Computed values

crystal  symmetry  experimental value  method  remark  bulk modulus [GPa]
Ti3Mo2Al  No. 123  -  EAM (force field)  doubtful: it relaxed to a cell whose proportions differ from the given one's by over 8%  129
ordered Sr0.5Ca1.5Zn  No. 123  -  PBEsol  -  24
Ca2PdPtAu2Al4  No. 38  -  HSE06  -  85
Hg3Zn3Se2S2Te2  No. 8  -  Stillinger-Weber (force field)  -  65
PbSn2Se2Te  No. 156  -  PBEsol  -  51
Sc4Rh2CuZn  R-3m  -  MACE-MPA-0 (machine-learned potential)  -  98
Sc3MnNi2  P4/mmm  -  MACE-MPA-0 (machine-learned potential)  -  68
WCo8  No. 139  -  PBEsol  -  257
Au3InBi2  No. 63  -  PET-OMat-S (machine-learned potential)  -  68
MnNiS4  C2/m  -  rVV10  -  51
La3AuAl3Si2  No. 189  -  MACE-MPA-0 (machine-learned potential)  -  82
CaScB4  No. 191  -  PET-OMAD-S (machine-learned potential)  -  145
Pd2Ag7  No. 162  -  PBEsol  -  136
ordered TaPtAl0.5In0.5  No. 115  -  r²SCAN  -  182
MgCd3S4  P-43m  -  HSE06  -  59
Pt2AuTe3  No. 164  -  PBEsol  -  80
Fe6PtPdNi2  P4mm  -  PBEsol  -  204
zirconium tungstate  No. 12  ZrW2O8 (alpha, cubic, P213): bulk modulus = 75.5 GPa (single crystal, 300 K, pulse-echo ultrasound)  PBEsol  -  27
Li2TlAsSe4  No. 121  -  SevenNet-0 (machine-learned potential)  doubtful: it relaxed to a cell whose proportions differ from the given one's by over 8%  18
cesium lead bromide  No. 63  CsPbBr3 (Pnma): bulk modulus = 15.5 GPa  PBEsol  -  17
Ti3Ge  No. 63  -  MACE-MPA-0 (machine-learned potential)  -  139
CaMg3O8  No. 148  -  SevenNet-l3i5 (machine-learned potential)  -  104
MgTi3O6  No. 148  -  SevenNet-l3i5 (machine-learned potential)  -  125
Ni4In3Bi3  No. 6  -  PBEsol  -  82
Sr6Pt2Au  P-31m  -  PET-MAD-S 1.6 (machine-learned potential)  -  27
LaYSbO2  No. 107  -  PBEsol  -  73
NaMg2AlS4  No. 121  -  vdW-DF2  -  49
magnesium sesquicarbide  No. 58  Mg2C3 (C2/m): bulk modulus = 103 GPa (powder, X-ray diffraction in a diamond anvil cell)  AM05  -  93
Ca2Pd2Au3  C2/m  -  SevenNet-l3i5 (machine-learned potential)  -  78
MgBeGe2P4  No. 82  -  PET-OMat-S (machine-learned potential)  -  71
Pt2Pd4In  No. 12  -  PET-MAD-S 1.6 (machine-learned potential)  -  175
Sr2Pd2In3  No. 12  -  PET-MAD-S 1.6 (machine-learned potential)  -  54